Simulation summary

TlGeN2 (P63/mmc), at 6 GPa | PET-MAD-S 1.6 (machine-learned potential) | volume per atom 15 Å3/atom
HfNb7C2N6 (#25), at 5 GPa | PET-MAD-S 1.6 (machine-learned potential) | volume per atom 11 Å3/atom
Li2AgTl (Fm-3m) | PET-OMat-S (machine-learned potential) | volume per atom 18 Å3/atom
TaOS (#65), at 8 GPa | r2SCAN | volume per atom 15 Å3/atom
AlZr2NbO8 (#82) | PBEsol | volume per atom 11 Å3/atom
NbWAl10 (#149), +3% biaxial strain in the (0001) plane | MACE-MPA-0 (machine-learned potential) | volume per atom 16 Å3/atom
NaSi (#225) | PBEsol | volume per atom 24 Å3/atom; vs measured: NaSi (C2/c): volume 24.23 Å³/atom (293 K, diffraction)
Cu2SbCl (#156) | PBE+D3(BJ) | volume per atom 22 Å3/atom
AlP (#166) | SCAN | volume per atom 15 Å3/atom
Ru2CoAl3 (#47) | PBE | volume per atom 13 Å3/atom
cubic ZrOS, +2.25% biaxial strain in the (001) plane | PBEsol | volume per atom 16 Å3/atom; vs measured: unstrained ZrOS (P213): volume 15.40 Å³/atom (diffraction)
WMoS4 (Pm), -1.2% biaxial strain in the (001) plane | PBE+D3(BJ) | volume per atom 17 Å3/atom
ordered Sr0.5Ca1.5ZnN2 (#38), +0.75% biaxial strain in the (001) plane | SevenNet-0 (machine-learned potential) | volume per atom 17 Å3/atom
ZB GaAs | PBE+D3 | volume per atom 23 Å3/atom; vs measured: volume 22.59 Å³/atom (diffraction)
ordered Ca0.5Sr0.5ZrO3 (#123) | SevenNet-l3i5 (machine-learned potential) | volume per atom 15 Å3/atom
Na3Li3CdBr8 (#12), +0.75% biaxial strain in the (100) plane | PBEsol | volume per atom 25 Å3/atom